Computed values

[DFT-PBEsol] Cs2K3CuO2Te (P-4m2, no. 115) (remark: doubtful): hole mass (harmonic mean over directions) = 1.974 m_e
[HSE03] MnNiP2S6 (C2): largest spin moment on one atom = 4.421 μB
[DFT-PBE] Ti3Mo3Al2C4 (P3m1), at 2.5 GPa: density of states within about 0.4 eV of the Fermi level = 0.424 states/eV per atom
[r2SCAN+rVV10] GeSi3 (C2/m, no. 12): calculated band gap = 0.68 eV
[DFT-PBE] tetragonal TaRu, +2% biaxial strain in the (001) plane, other dimensions held: density of states within about 0.2 eV of the Fermi level = 1.077 states/eV per atom, mean Fermi velocity = 4.442 10⁵ m/s, energy relative to the unstrained cell = 22.07 meV/atom, mean in-plane stress, positive in tension = 10.43 GPa
[DFT-r2SCAN] argutite (GeO2): calculated band gap = 2.51 eV; vs experiment: band gap 4.68 eV (rutile)
[r2SCAN+D3(BJ)] B4N3P (R-3m, no. 166), +4.5% shear strain between [1-100] and [11-20] (remark: doubtful): hole mass (harmonic mean over directions) = 1.042 m_e
[HSEsol] W2MoSi6 (C222, no. 21): calculated band gap = 0.32 eV
[DFT-PBE] Hf4ZrN5 (R-3m, no. 166): density of states within about 0.2 eV of the Fermi level = 0.305 states/eV per atom
[DFT-r2SCAN] K2PtC2 (P-3m1, no. 164), +2% uniaxial strain along [11-20] (remark: doubtful): mean electron effective mass = 0.26 m_e
[DFT-PBE] Na2SnSe3 (P-1, no. 2): mean electron effective mass = 0.23 m_e
[DFT-PBEsol] Y3Sc2InN6 (P2/m, no. 10), -0.75% uniaxial strain along [100]: calculated band gap = 0.45 eV
[MACE-MPA-0 (machine-learned potential)] Fe2CoNi2 (I4mm, no. 107), -2.4% uniaxial strain along [001]: volume = 11.3 Å³/atom
[revPBE] Ge3Sn3N8 (R-3m, no. 166): calculated smallest direct gap = 0.580 eV
[DFT-PBEsol] Ni15Al4 (P4/mmm, no. 123): density of states within about 0.4 eV of the Fermi level = 1.006 states/eV per atom, spin polarisation near the Fermi level = -28.93 %, largest spin moment on one atom = 0.561 μB
[DFT-PBE] RuCoNi (P3m1, no. 156): net magnetic moment = 0.57 μB/atom
[DFT-PBEsol] In2Al2PAs3 (Pmm2): shear modulus (Hill average) = 33.62 GPa, Young's modulus (Hill average) = 86.34 GPa, Poisson's ratio (Hill average) = 0.284, Vickers hardness (empirical estimate) = 5.076 GPa, longitudinal speed of sound in a polycrystal = 4.960 km/s
[DFT-PBEsol] Co3PtNi3 (R3m), -2% uniaxial strain along [0001]: mean transverse strain = 0.469 %
[HSEsol] wurtzite CdSe (P63mc), +0.75% shear strain between [11-20] and [1-100]: calculated smallest direct gap = 1.590 eV; vs experiment: unstrained CdSe (hexagonal, P63mc): band gap 1.8 eV
[DFT-r2SCAN] MgHgZn2Te4 (P-4m2): lowest optical phonon at the zone centre (negative if imaginary) = 26.64 cm⁻¹
[DFT-PBEsol] B1 MgS (remark: without LO-TO splitting): highest zone-center phonon frequency = 244 cm-1; vs experiment: highest zone-centre phonon 240 cm⁻¹ (infrared spectroscopy)
[DFT-PBE] PtAu (R-3m, no. 166), +1.6% biaxial strain in the (0001) plane, other dimensions held: calculated band gap = 0.00 eV; vs experiment: unstrained Au0.5Pt0.5 (alloy): band gap 0 eV (metallic, no gap)
[rev-vdW-DF2] NaAg4Sb2 (R-3m, no. 166), +3% uniaxial strain along [1-100]: volume = 23.2 Å³/atom
[DFT-PBE] TiSO5 (Pnma, no. 62), +1.5% shear strain between [100] and [001]: mean distance to the nearest neighbour = 1.571 Å, shortest distance from Ti to its first shell of neighbours = 1.795 Å, longest distance from Ti to its first shell of neighbours = 2.161 Å